[DFT-PBEsol] AlB2N2P in P3m1: cell volume per atom = 10 Å^3/atom
[DFT-r2SCAN] CaCu2 in I4/mmm: formation enthalpy = 0.0 eV per atom
[DFT-PBEsol] zinc-blende AlP in F-43m: lattice parameter a = 5.467 Å, theoretical density = 2.355 g/cc, average nearest-neighbor distance = 2.367 Å, shortest P–X distance (X in the first shell) = 2.367 Å, longest P–neighbour distance in the first coordination sphere = 2.367 Å; vs experiment: a = 5.451 Å (sphalerite, 298 K), density = 2.4 g/cm³ (cubic, 300 K)
[DFT-r2SCAN] AlCu in P63/mmc: density of states within about 0.2 eV of the Fermi energy = 0.233 states/eV per atom, average Fermi velocity = 7.737 10⁵ m/s, G_Hill = 60.26 GPa, E_Hill = 156.0 GPa, single-crystal elastic constant C11 = 196.9 GPa, single-crystal elastic constant C12 = 89.85 GPa; vs experiment: AlCu (body-centred orthorhombic): Young's modulus = 138 GPa
[DFT-PBE] HfTiC2 in P4/mmm: density of states within about 0.2 eV of the Fermi energy = 0.148 states/eV per atom
[DFT-PBEsol] TiRu in Pm-3m, keeping the HfRu lattice: average nearest-neighbor distance = 2.779 Å, mean bond length between the Ti site and its 8 nearest neighbours = 2.779 Å
[DFT-PBEsol] Heusler TiCu2In: cell volume per atom = 15 Å^3/atom; vs experiment: volume = 15.05 Å³/atom (diffraction)
[DFT-PBEsol] rock-salt ScAs in Fm-3m: cell volume per atom = 20 Å^3/atom; vs experiment: volume = 20.39 Å³/atom (diffraction)
[DFT-PBEsol] β-AgBiSe2: G_Hill = 22.31 GPa, E_Hill = 60.45 GPa, single-crystal elastic constant C11 = 106.7 GPa, single-crystal elastic constant C12 = 53.46 GPa, single-crystal elastic constant C13 = 56.61 GPa, single-crystal elastic constant C33 = 81.52 GPa
[DFT-PBEsol] MgCdTe2 in P-4m2: lattice parameter a = 4.583 Å, lattice parameter c = 6.437 Å, theoretical density = 4.814 g/cc, average nearest-neighbor distance = 2.793 Å
[DFT-PBEsol] rock-salt YS, biaxial ε∥ = +0.8%, (001) plane: basal-plane resistivity due to electron-phonon scattering at 300 K = 22.05 μΩ cm, phonon-induced electrical resistivity in the c direction at 300 K = 19.98 μΩ cm, electron-phonon coupling strength λ = 0.641, mean free path of electrons at 300 K = 4.745 nm
[DFT-PBE] zinc-blende ZnSe in F-43m, +1.6% biaxial strain in the (001) plane: theoretical lowest direct band-gap energy E_dir = 1.018 eV; vs experiment: unstrained ZnSe (F-43m): band gap = 2.82 eV
[PBEsol on HSE06 bands+SOC] GeSiC2 in R3m (remark: doubtful): hole mobility perpendicular to the c axis at 300 K = 449.1 cm² V⁻¹ s⁻¹, hole mobility along the c axis at 300 K = 51.02 cm² V⁻¹ s⁻¹, 300 K average hole mobility in the plane of the applied strain = 449.1 cm² V⁻¹ s⁻¹, hole mobility perpendicular to the strained plane at 300 K = 51.02 cm² V⁻¹ s⁻¹
[DFT (LDA)] AlBP2 in P-4m2: G_Hill = 77.56 GPa, E_Hill = 191.4 GPa, highest zone-center phonon frequency of the computed cell = 674.1 cm⁻¹, Poisson's ratio (Voigt–Reuss–Hill average) = 0.234, aggregate compressional wave velocity VP = 9.112 km s⁻¹, transverse wave speed cT in a polycrystalline solid = 5.369 km s⁻¹
[DFT-PBEsol] CaGaSiH in P3m1, +1.5% biaxial strain in the (0001) plane (remark: without LO-TO splitting): highest phonon wavenumber at q = 0 (without LO–TO splitting) = 1155 cm⁻¹
[DFT-PBEsol] HfZrC2 in I41/amd: cell volume per atom = 12 Å^3/atom